tetragonal VNF (space group P4_2/m) by DFT-PBE => maximum on-site magnetic moment 0.86 μ_B, saturation magnetization 0.35 T, magnitude of the spin polarisation of the Fermi-level density of states 100 %, energy change from FM to the most stable non-FM ordering 3 meV per magnetic atom
rhombohedral Cs2TlNiF6 (space group R-3m) by r²SCAN+U => maximum on-site magnetic moment 1.70 μ_B, saturation magnetization 0.00 T, energy change from FM to the most stable non-FM ordering -5 meV per magnetic atom
monoclinic Cs3Fe2Cl7F2 (space group C2) by r²SCAN+U+rVV10 => maximum on-site magnetic moment 3.74 μ_B, saturation magnetization 0.00 T, energy change from FM to the most stable non-FM ordering -43.4 meV per magnetic atom
SrNi6 (space group P-31m) by DFT-PBEsol (remark: the magnetic order is undecided) => maximum on-site magnetic moment 0.55 μ_B, saturation magnetization 0.33 T, magnitude of the spin polarisation of the Fermi-level density of states 76 %, energy change from FM to the most stable non-FM ordering 2 meV per magnetic atom
monoclinic V3Tc2F15 (space group C2) by r²SCAN+U => maximum on-site magnetic moment 2.07 μ_B, saturation magnetization 0.08 T, magnitude of the spin polarisation of the Fermi-level density of states 100 %, energy change from FM to the most stable non-FM ordering -114 meV per magnetic atom
monoclinic MoBr2Cl (space group C2/c) by DFT-r2SCAN => maximum on-site magnetic moment 1.96 μ_B, saturation magnetization 0.00 T, energy change from FM to the most stable non-FM ordering -32 meV per magnetic atom
monoclinic Hg3Mn2S3 (space group Cm) by r²SCAN+rVV10 => maximum on-site magnetic moment 3.97 μ_B, saturation magnetization 0.00 T, magnitude of the spin polarisation of the Fermi-level density of states 0.0 %, energy change from FM to the most stable non-FM ordering -33 meV per magnetic atom
tetragonal FeBrCl (space group I-4) by r²SCAN+U => maximum on-site magnetic moment 3.60 μ_B, saturation magnetization 0.00 T, energy change from FM to the most stable non-FM ordering -1 meV per magnetic atom
monoclinic AlVI6 (space group C2/m) by r²SCAN+rVV10 => maximum on-site magnetic moment 2.12 μ_B, saturation magnetization 0.00 T, energy change from FM to the most stable non-FM ordering -1 meV per magnetic atom
cubic CdZnCr4Se8 (space group F-43m) by DFT-r2SCAN => maximum on-site magnetic moment 2.93 μ_B, saturation magnetization 0.46 T, energy change from FM to the most stable non-FM ordering 10 meV per magnetic atom
cubic GdTaRu2 (space group Fm-3m) by DFT-r2SCAN => maximum on-site magnetic moment 7.02 μ_B, saturation magnetization 1.17 T, magnitude of the spin polarisation of the Fermi-level density of states 19 %, energy change from FM to the most stable non-FM ordering 4 meV per magnetic atom
Ca2Mn(PO4)2·2H2O (space group P-1) by r²SCAN+U+rVV10 => maximum on-site magnetic moment 4.26 μ_B, saturation magnetization 0.00 T, energy change from FM to the most stable non-FM ordering -1 meV per magnetic atom
rhombohedral Ba6Ni2O9 (space group R-3) by r²SCAN+U => maximum on-site magnetic moment 1.85 μ_B, saturation magnetization 0.00 T, energy change from FM to the most stable non-FM ordering -4 meV per magnetic atom
α-MnS (space group Fm-3m) by r²SCAN+rVV10 => maximum on-site magnetic moment 4.28 μ_B, saturation magnetization 0.00 T, energy change from FM to the most stable non-FM ordering -123 meV per magnetic atom; vs observed: ordered moment = 5 μB (α, for Mn, 4.2 K)
rhombohedral Nb2Fe4Co7 (space group R-3m) by DFT-PBE => maximum on-site magnetic moment 2.76 μ_B, saturation magnetization 1.27 T, magnitude of the spin polarisation of the Fermi-level density of states 35 %, energy change from FM to the most stable non-FM ordering 64 meV per magnetic atom
orthorhombic LaMnO3 (space group Pnma) by r²SCAN+U+rVV10 => maximum on-site magnetic moment 3.49 μ_B, saturation magnetization 0.78 T, magnitude of the spin polarisation of the Fermi-level density of states 100 %, energy change from FM to the most stable non-FM ordering 32 meV per magnetic atom; vs observed: ordered moment = 3.7 μB (for Mn)
monoclinic Ti2ClF5 (space group Cm) by r²SCAN+U => maximum on-site magnetic moment 0.71 μ_B, saturation magnetization 0.00 T, energy change from FM to the most stable non-FM ordering -4 meV per magnetic atom
cubic Ba2ScUO6 (space group Fm-3m) by r²SCAN+U (remark: the magnetic order is undecided) => maximum on-site magnetic moment 0.89 μ_B, saturation magnetization 0.08 T, energy change from FM to the most stable non-FM ordering 0.0 meV per magnetic atom
rhombohedral YFe3 (space group R-3m) by DFT-r2SCAN => maximum on-site magnetic moment 2.69 μ_B, saturation magnetization 1.20 T, magnitude of the spin polarisation of the Fermi-level density of states 47 %, energy change from FM to the most stable non-FM ordering 78 meV per magnetic atom; vs observed: ordered moment = 1.77 μB (polycrystal, for Fe, 2 K, mean over Fe sites), saturation moment per atom = 1.25 μB
RbCrBr3 (space group P21/c) by r²SCAN+rVV10 => maximum on-site magnetic moment 3.52 μ_B, saturation magnetization 0.00 T, energy change from FM to the most stable non-FM ordering -3 meV per magnetic atom
tetragonal UNiGa3 (space group I4mm) by DFT-r2SCAN => maximum on-site magnetic moment 2.40 μ_B, saturation magnetization 0.00 T, magnitude of the spin polarisation of the Fermi-level density of states 0.0 %, energy change from FM to the most stable non-FM ordering -39 meV per magnetic atom
tetragonal NdCo2Ge2 (space group I4/mmm) by DFT-r2SCAN (remark: 4f moments left out) => maximum on-site magnetic moment 1.09 μ_B, saturation magnetization 0.00 T, magnitude of the spin polarisation of the Fermi-level density of states 0.0 %, energy change from FM to the most stable non-FM ordering -63 meV per magnetic atom
monoclinic V5S8 (space group C2/m) by DFT-r2SCAN => maximum on-site magnetic moment 1.77 μ_B, saturation magnetization 0.00 T, energy change from FM to the most stable non-FM ordering -3 meV per magnetic atom; vs observed: ordered moment = 1.5 μB (for V, neutron diffraction)
cubic CsRbNb2Cl6 (space group Fm-3m) by DFT-r2SCAN => maximum on-site magnetic moment 1.80 μ_B, saturation magnetization 0.00 T, energy change from FM to the most stable non-FM ordering -206 meV per magnetic atom
marcasite-type MnSb2 (space group Pnnm) by r²SCAN+rVV10 => maximum on-site magnetic moment 3.73 μ_B, saturation magnetization 0.00 T, magnitude of the spin polarisation of the Fermi-level density of states 0.0 %, energy change from FM to the most stable non-FM ordering -62 meV per magnetic atom; vs observed: ordered moment = 2.7 μB (for Mn, 4 K, powder neutron diffraction)
rhombohedral MnAs2O7 (space group R-3) by r²SCAN+U (remark: the magnetic order is undecided) => maximum on-site magnetic moment 2.60 μ_B, saturation magnetization 0.26 T, energy change from FM to the most stable non-FM ordering 0.0 meV per magnetic atom
LiMgZnVO4 (space group P41) by r²SCAN+U (remark: the magnetic order is undecided) => maximum on-site magnetic moment 1.53 μ_B, saturation magnetization 0.31 T, energy change from FM to the most stable non-FM ordering 0.0 meV per magnetic atom
Ac4NiMn3O12 (space group R-3) by DFT-HSE06 => maximum on-site magnetic moment 3.96 μ_B, saturation magnetization 0.62 T
tetragonal EuGdN2 (space group P4/nmm) by DFT-r2SCAN => maximum on-site magnetic moment 6.90 μ_B, saturation magnetization 0.00 T, magnitude of the spin polarisation of the Fermi-level density of states 0.0 %
TlPdCl3 (space group Cmcm) by r²SCAN+rVV10 => maximum on-site magnetic moment 1.09 μ_B, saturation magnetization 0.00 T, energy change from FM to the most stable non-FM ordering -137 meV per magnetic atom
NaLiMn2Cl6 (space group P21212) by DFT-r2SCAN => maximum on-site magnetic moment 4.45 μ_B, saturation magnetization 0.00 T, energy change from FM to the most stable non-FM ordering -37 meV per magnetic atom
MnCl3 (space group R-3c) by r²SCAN+U => maximum on-site magnetic moment 3.98 μ_B, saturation magnetization 0.52 T, magnitude of the spin polarisation of the Fermi-level density of states 100 %, energy change from FM to the most stable non-FM ordering 46 meV per magnetic atom